Simulation summary

[MACE-MPA-0 (machine-learned potential)] chromium (Im-3m): average volume per atom = 11.8 Å³/atom; vs measured: volume 11.99 Å³/atom (diffraction)
[DFT (PBEsol)] Pt4Cu5 (I4/mmm): average volume per atom = 13.1 Å³/atom